Relaxed structures from a DFT study of GaSb (F-43m) with C on 6.25% of the Sb sites (1.1×10²¹ cm⁻³); periodic array of neutral dopants, at the undoped r2SCAN+rVV10 lattice

They can include metastable forms, forms that only their symmetry keeps from distorting, and reference structures, such as a clean host or a free molecule. Many lattices were held, and may come from another functional.

A doped cell (Ga16CSb15), relaxed in r2SCAN on the undoped crystal's lattice:
{"group": "I-43m", "cell": {"a": 12.209}, "sites": [["C", "2a", 0, 0, 0], ["Ga", "8c", 0.0983, 0.0983, 0.9017], ["Ga", "24g", 0.1258, 0.3713, 0.6287], ["Sb", "6b", 0, 0, 0.5], ["Sb", "24g", 0.0015, 0.2426, 0.7574]]}
